Computed values

[DFT-r2SCAN] tetragonal LaRh₂Zn₂B (P4/mmm): basal-plane resistivity due to electron-phonon scattering at 300 K = 24.45 μΩ-cm, ρ_c (phonon-limited, 300 K) = 15.53 μΩ-cm, EPC constant λ = 0.173, average distance an electron travels between collisions at 300 K = 13.59 nm
[DFT-PBEsol] orthorhombic Ba₂Cd₂Cu₄ZnHg (C222): cell volume per atom = 22 Å³/atom
[DFT-HSE06] Pt3Mg2Cu (P-3m1): enthalpy of formation = -0.5 eV per atom
[evGW0@r2SCAN] monoclinic Sr₂InSbO₆ (C2/m): theoretical direct gap E_g,dir = 4.133 eV; vs experiment: Sr2InSbO6 (P21/c): band gap = 4.2 eV (powder, diffuse reflectance)